| crystal | symmetry | case | experiment | method | remark | result |
|---|---|---|---|---|---|---|
| tetragonal ThIr<sub>2</sub>Si<sub>2</sub> | P4/nmm | +1.5% equibiaxial strain in (001) | - | SevenNet-0 (machine-learned potential) | - | softest optical mode frequency at q = 0 (negative if unstable) 41.58 cm-1 |
| orthorhombic FeIrPdNi | Pmmm | - | - | PBE | - | density ρ 12.84 g cm⁻³; mean distance to the closest neighbouring atom 2.620 Å; cell parameter a 3.594 Å; lattice parameter b 3.814 Å; c 3.900 Å; mean Ir-site bond distance (CN = 12) 2.666 Å |
| trigonal Pb<sub>2</sub>CGe | P3m1 | under 2 GPa | - | LDA | - | calculated bandgap energy 0.00 eV |
| monoclinic Fe<sub>3</sub>Pt<sub>3</sub>PdNi<sub>5</sub> | Pm | uniaxial [100] strain of +0.5% | - | PET-OMat-S (machine-learned potential) | - | strain energy 0.211 meV atom⁻¹; uniaxial tensile stress (negative in compression) 1.048 GPa |
| Ga8P7As | R3 | - | - | r2SCAN+D3(BJ) | doubtful: it includes the strain energy of another functional's geometry | E<sub>form</sub> -0.33 eV per atom |
| GeTe | P63/mmc | - | GeTe (Fm-3m): volume 27.16 Å³/atom (diffraction) | r²SCAN | - | volume per atom 27.3 A^3/atom |
| epsilon-TiH<sub>2</sub> | - | - | - | PBEsol | - | mean density of states in a window of roughly ±0.2 eV centred on E<sub>F</sub> 0.428 states/eV per atom; mean carrier speed at the Fermi energy 2.169 10⁵ m/s; Drude ħω_p (rms average over x, y and z) 3.045 eV; bare in-plane plasma frequency ω<sub>p</sub>,ab 2.995 eV; Drude plasma energy ħω_p along the c axis 3.143 eV; ρ<sub>0λ</sub> averaged over transport directions 15.09 10⁻¹⁶ Ω m² |
| tetragonal KCaBi | P4/nmm | - | - | LDA | without LO-TO splitting | ω<sub>max</sub>(Γ) 203 cm-1 |
| LuPb2AsO6 | P4/mmm | - | - | CHGNet 0.3.0 (machine-learned potential) | - | volume per atom 13.7 A^3/atom |
| trigonal Ge<sub>3</sub>SiC<sub>2</sub> | P3m1 | - | - | revTPSS | - | calculated bandgap energy 0.00 eV |
| orthorhombic Ga<sub>2</sub>SbP<sub>2</sub>As | Imm2 | - | - | PBEsol | - | bulk modulus K 50 GPa |
| In2GaAlO6 | Cm | - | - | LDA | - | m<sub>e</sub>* 0.22 m_0 |